Sc2AlGaSiO8 (Cm) by DFT-PBE (remark: doubtful: it includes the strain energy of another functional's geometry) -> E_f -2.77 eV/atom
barium zinc fluoride (Cmc2_1, orthorhombic) by RPBE (remark: doubtful: it includes the strain energy of another functional's geometry) -> E_f -3.13 eV/atom
Pb2SSe (R-3m) by PET-OMAD-S (machine-learned potential) -> E_f -0.54 eV/atom
CaHfO2F2 (R3m, rhombohedral) by DFT-PBEsol -> E_f -3.74 eV/atom
tin platinum selenide (Sn3PtSe8) (C2/m, monoclinic) by vdW-DF-cx (remark: doubtful: it includes the strain energy of another functional's geometry) -> E_f -0.39 eV/atom
ordered Zr0.5Ti0.5H (Pm, monoclinic) by SevenNet-l3i5 (machine-learned potential) -> E_f -0.41 eV/atom
δ-titanium dihydride by DFT (r2SCAN) -> E_f -0.55 eV/atom; vs experiment: formation enthalpy -130.3 kJ/mol (reaction calorimetry with H2 gas at 323 K)
Cd2Bi2S4IBr (Cm, monoclinic) by r2SCAN+rVV10 (remark: doubtful: it includes the strain energy of another functional's geometry) -> E_f -0.76 eV/atom
cinnabar-type CdTe (P3221) by DFT-PBEsol (remark: doubtful: it includes the strain energy of another functional's geometry) -> E_f -0.24 eV/atom; vs experiment: CdTe (F-43m): formation enthalpy -92 kJ/mol (298 K)
W2Mo2S7Se (Pm), sheet, 1 layer by DFT (r2SCAN) (remark: doubtful: it includes the strain energy of another functional's geometry) -> E_f -0.90 eV/atom
ordered NbS1.5Te0.5 (Pmn2_1, orthorhombic), 2D sheet, 1 layer by DFT (r2SCAN) (remark: doubtful: it includes the strain energy of another functional's geometry) -> E_f -1.02 eV/atom
titanium tantalum nickel germanide (Ti2TaNi3Ge3) (Amm2, orthorhombic) by DFT-PBEsol -> E_f -0.63 eV/atom
Ga6AsP3N2 (P1, triclinic) by r2SCAN+rVV10 (remark: doubtful: it includes the strain energy of another functional's geometry) -> E_f -0.46 eV/atom
bismuth selenoiodide (Pnma, orthorhombic) by MACE-MPA-0 (machine-learned potential) -> E_f -0.52 eV/atom; vs experiment: formation enthalpy -103 kJ/mol (at 298 K, by electromotive force measurements)
ruthenium iridium nickel silicide (RuIr2NiSi8) (Cmmm, orthorhombic) by optB88-vdW (remark: doubtful: it includes the strain energy of another functional's geometry) -> E_f -0.29 eV/atom
CoNiAsSb (P3m1) by DFT-PBEsol -> E_f -0.23 eV/atom